Calculated properties

formula  symmetry  case  observed  functional  remark  volume [Å³/atom]
Se2Te2VW  P3m1  -  -  r2SCAN+rVV10  -  23.1
Sn2GeS5Se  P3m1  -  -  rVV10  -  23.1
ordered Zn0.25Cd0.5Hg0.25Se  Cm  -  -  Stillinger-Weber (force field)  -  26.5
wurtzite Si0.5Ge0.5  -  -  -  LDA  -  20.6
Al2SSe2  Cc  (010) biaxial strain, ε = +2%  -  r2SCAN+D3(BJ)  -  24.4
cubic antiperovskite CuMn3N  -  -  -  HSE06  not the ground state  12.8
B4P3N  Imm2  +3% biaxial strain in the (010) plane  -  LDA  -  14.9
AlTe  R-3m  -  -  LDA  -  30.1
Br2I2MnPb  C2/m  -  -  r2SCAN+D3(BJ)  -  34.7
HfSSe  P3m1  -  -  r2SCAN+D3(BJ)  -  23.8
CuTaTi  P4/nmm  -  -  r2SCAN+SOC  -  15.5
CaPbHf2O6  Imm2  -  -  GGA-PBEsol  -  13.2
ordered Sn0.75Ge0.25O  I4mm  -  -  rVV10  -  17.8
CCaNNi  P4/nmm  -  -  vdW-DF3-opt2  -  11.0
GaAl3AsP2Sb  Amm2  -  -  r²SCAN  -  23.2
NaHSe  I4mm  -  -  r2SCAN+rVV10  -  20.8
InAl2GaAs2Sb2  Pm  -  -  MS0  -  27.4
RhSn2  I4/mcm  (110) biaxial strain, ε = +3%  unstrained RhSn2 (I4/mcm): volume = 19.25 Å³/atom (diffraction)  MACE-MPA-0 (machine-learned potential)  -  20.9
AgAu2La4Zn5  Fmm2  -  -  HSE03  -  23.7
Ag5Fe4  I4/mmm  -  -  MACE-MPA-0 (machine-learned potential)  -  15.6
BaO3Sb  C2/m  -  -  HSE06  -  15.2
IrPt5  P4/mmm  -  -  GGA-PBEsol  -  14.9
In4Sn  C2/m  (001) biaxial strain, ε = +1.5%  -  TM  -  25.7
InN3Sc2  P-3m1  (0001) biaxial strain, ε = -3.6%  -  TM  -  11.2
ZrTiTa2Si2  P4mm  -  -  r2SCAN-L  -  17.4
SrCu  R-3m  -  -  r²SCAN  -  31.3
AuBiSn  F-43m  -  -  LDA  -  25.9
zinc-blende TeZn  -  uniaxial strain ε = +2.4% along [110]  unstrained TeZn (F-43m): volume = 28.22 Å³/atom (diffraction)  CHGNet 0.3.0+D3(BJ) (machine-learned potential)  -  28.3
MgScCu4  F-43m  -  -  HSE06  -  14.8
scheelite CaO4W  -  uniaxial strain ε = +2% along [001]  unstrained CaO4W (I41/a): volume = 13.04 Å³/atom (298 K, diffraction)  MACE-MPA-0 (machine-learned potential)  -  13.9
ordered Mg0.5Cd0.5Se0.5S0.5  Pmm2  -  -  GGA-PBEsol  -  20.0
HfNaS2  R-3m  -  -  r²SCAN  -  19.3